Q: What does hybrid DFT (HSE06) give for Ca2NiRhO6 (P21/c, No. 14)?
A: The calculated direct band gap is 1.09 eV.

Q: What does hybrid DFT (HSE06) give for Rb2KCdBr5 (I4/mcm, No. 140)?
A: The calculated direct band gap is 4.16 eV and the calculated energy gap including spin-orbit interaction is 4.00 eV.

Task: estimate the hybrid DFT (HSE06) result for OsOF4 (P21/c).
Answer: calculated direct band gap 2.56 eV, calculated energy gap including spin-orbit interaction 2.61 eV and calculated direct gap E_g,dir with spin-orbit coupling included 2.61 eV

Q: What does hybrid DFT (HSE06) give for Zn3WN4 (I-42m)?
A: The calculated direct band gap is 3.51 eV, the calculated energy gap including spin-orbit interaction is 3.32 eV and the calculated direct gap E_g,dir with spin-orbit coupling included is 3.44 eV.
Experiment gives Zn3WN4 (Pmn21) a band gap of 4.0 eV (powder, diffuse reflectance).

Q: What does hybrid DFT (HSE06) give for Ba3Se2Br2 (C2/m)?
A: The calculated direct band gap is 3.69 eV and the calculated energy gap including spin-orbit interaction is 3.39 eV.

Q: What does hybrid DFT (HSE06) give for Ra2CmRuO6 (Fm-3m)?
A: The calculated direct band gap is 1.79 eV.

Task: estimate the hybrid DFT (HSE06) result for RbCN3O6 (P21/c, No. 14).
Answer: calculated direct band gap 3.65 eV and calculated energy gap including spin-orbit interaction 3.63 eV

Task: estimate the r2SCAN+rVV10 result for K2PaTe3 (C2/m, No. 12).
Answer: calculated direct band gap 0.93 eV and calculated energy gap including spin-orbit interaction 0.72 eV

Task: estimate the hybrid DFT (HSE06) result for KZnInF6 (P-31c, No. 163).
Answer: calculated direct band gap 6.80 eV and calculated energy gap including spin-orbit interaction 6.76 eV

Q: What does hybrid DFT (HSE06) give for CaY2Si2S8 (Cc)?
A: The calculated direct band gap is 3.78 eV and the calculated energy gap including spin-orbit interaction is 3.74 eV.

Q: What does hybrid DFT (HSE06) give for LuB6O9(OH)3 (R3c)?
A: The calculated direct band gap is 7.94 eV and the calculated energy gap including spin-orbit interaction is 7.90 eV.

Task: estimate the hybrid DFT (HSE06) result for Bi2O3 (Fdd2, No. 43).
Answer: calculated direct band gap 3.44 eV, calculated energy gap including spin-orbit interaction 2.52 eV and calculated direct gap E_g,dir with spin-orbit coupling included 2.75 eV
Measurements on Bi2O3 (α, monoclinic, P21/c) find a band gap of 2.85 eV. Measurements on Bi2O3 (β, tetragonal, P-421c) find a band gap of 2.58 eV.

Q: What does hybrid DFT (HSE06) give for KAsH2 (Pmmn, No. 59)?
A: The calculated direct band gap is 2.52 eV and the calculated energy gap including spin-orbit interaction is 2.53 eV.

Task: estimate the hybrid DFT (HSE06) result for Cs3KNa2Bi2 (P3m1, No. 156).
Answer: calculated direct band gap 0.54 eV and calculated energy gap including spin-orbit interaction 0.00 eV

Task: estimate the hybrid DFT (HSE06) result for HgInGaTe4 (I-4).
Answer: calculated direct band gap 1.42 eV, calculated energy gap including spin-orbit interaction 1.11 eV and calculated direct gap E_g,dir with spin-orbit coupling included 1.11 eV

Q: What does hybrid DFT (HSE06) give for ZrGe2O6 (P-31m, No. 162)?
A: The calculated direct band gap is 5.50 eV and the calculated energy gap including spin-orbit interaction is 5.30 eV.

Task: estimate the hybrid DFT (HSE06) result for KBrF (I4/mmm).
Answer: calculated direct band gap 3.37 eV and calculated energy gap including spin-orbit interaction 3.18 eV

Task: estimate the hybrid DFT (HSE06) result for C7H7N3O2S (P-1, No. 2).
Answer: calculated direct band gap 2.63 eV and calculated energy gap including spin-orbit interaction 2.60 eV

Task: estimate the hybrid DFT (HSE06) result for Rb3Pm3PaS8 (R-3m, No. 166) (remark: 4f levels left out).
Answer: calculated direct band gap 1.71 eV

Task: estimate the hybrid DFT (HSE06) result for Ba2MgBiAs (Cmc21).
Answer: calculated direct band gap 0.78 eV, calculated energy gap including spin-orbit interaction 0.53 eV and calculated direct gap E_g,dir with spin-orbit coupling included 0.55 eV

Task: estimate the hybrid DFT (HSE06) result for Ce2SF4 (R-3m, No. 166).
Answer: calculated direct band gap 4.11 eV

Task: estimate the hybrid DFT (HSE06) result for RhTe6I3 (R-3c).
Answer: calculated direct band gap 1.43 eV, calculated energy gap including spin-orbit interaction 1.28 eV and calculated direct gap E_g,dir with spin-orbit coupling included 1.31 eV

Q: What does hybrid DFT (HSE06) give for LaMoN3 (P21/m, No. 11)?
A: The calculated direct band gap is 2.35 eV and the calculated energy gap including spin-orbit interaction is 2.33 eV.

Task: estimate the hybrid DFT (HSE06) result for ErAcPdSe3 (P21/m) (remark: 4f levels left out).
Answer: calculated direct band gap 0.81 eV, calculated energy gap including spin-orbit interaction 0.68 eV and calculated direct gap E_g,dir with spin-orbit coupling included 0.79 eV